We ran GGA-PBEsol on ordered Mg0.4Cd0.6Se (space group I-4m2) (-0.5% equibiaxial strain in (001)) and found that its volume is 27.2 Å³/atom.
Experimentally, SnTi2 (P63/mmc) has a volume of 17.81 Å³/atom (diffraction). When SnTi2 (space group I4/mmm) is calculated with HSE06, the volume is 18.0 Å³/atom.
When Zr3AgZn2 (space group P4/mmm) (+0.8% biaxial strain in the (001) plane) is calculated with r²SCAN, the volume is 19.0 Å³/atom.
When Au3Cr (space group Pm-3m) is calculated with r²SCAN, the volume is 17.1 Å³/atom.
When ordered Mg0.5Cd0.5S (space group R3m) (+1.5% equibiaxial strain in (0001)) is calculated with PBEsol+D3(BJ), the volume is 23.6 Å³/atom.
We ran r2SCAN+rVV10 on MgMoSe4 (space group C2/c) (+1.5% equibiaxial strain in (010)) and found that its volume is 24.8 Å³/atom.
We ran r2SCAN+rVV10 on Cl2MnO2Sr2 (space group I4/mmm) (uniaxial [001] strain of +1.6%) and found that its volume is 18.5 Å³/atom.
When Ti3Pt2Au (space group P4/mmm) is calculated with PET-OMat-S (machine-learned potential), the volume is 16.4 Å³/atom.
We ran r²SCAN on Ba2Cd2Cu2S5 (space group C2/m) and found that its volume is 23.2 Å³/atom.
Experimentally, unstrained PbF4 (I4/mmm) has a volume of 14.48 Å³/atom (diffraction). We ran PET-OMat-S+D3(BJ) (machine-learned potential) on lead tetrafluoride (space group I4/mmm) (+1% equibiaxial strain in (001)) and found that its volume is 15.6 Å³/atom.
As measured, IrNb (P4/mmm) has a volume of 15.66 Å³/atom (diffraction). When IrNb (space group P4/mmm) is calculated with r²SCAN, the volume is 15.8 Å³/atom.
We ran HSE12s+SOC on HfCoZn (space group Cmcm) (+1.5% uniaxial strain along [100]) and found that its volume is 15.7 Å³/atom.
When Al4Pb4Sc3Y (space group Cm) is calculated with r²SCAN, the volume is 23.0 Å³/atom.
We ran vdW-DF3-opt1 on NbVO5 (space group Pmn21) and found that its volume is 13.0 Å³/atom.
When F6GaV (space group R-3) is calculated with r²SCAN, the volume is 12.0 Å³/atom.
In the lab, unstrained Li2O (Fm-3m) shows a volume of 8.18 Å³/atom (diffraction). When lithia (space group Fm-3m) (uniaxial [001] strain of +3%) is calculated with PBEsol+D3(BJ), the volume is 8.0 Å³/atom.
In experiments on FeAl (Pm-3m), the volume is 12.32 Å³/atom (diffraction). When B2 iron monoaluminide is calculated with BEEF-vdW, the volume is 11.9 Å³/atom.
We ran HSE06 on ordered Al0.25Ga0.75P (space group P3m1) and found that its volume is 20.4 Å³/atom.
When AgPd2Pt (space group P4/mmm) is calculated with optB88-vdW, the volume is 16.1 Å³/atom.
We ran PET-MAD-S 1.6 (machine-learned potential) on Hg3Se2Te (space group Imm2) and found that its volume is 31.6 Å³/atom.
When CuSn2 (space group Fm-3m) is calculated with LDA+SOC, the volume is 21.2 Å³/atom.
When AgAu2Mg2Ti2Zn (space group P-4m2) is calculated with r²SCAN, the volume is 16.8 Å³/atom.
We ran rVV10 on ordered Sb2Se0.5Te2.5 (space group C2/m) and found that its volume is 33.2 Å³/atom.
In experiments on O2RbSc (P63/mmc) at ambient pressure, the volume is 14.63 Å³/atom (diffraction). When O2RbSc (space group P63/mmc) (under an applied pressure of 3 GPa) is calculated with r²SCAN, the volume is 14.2 Å³/atom.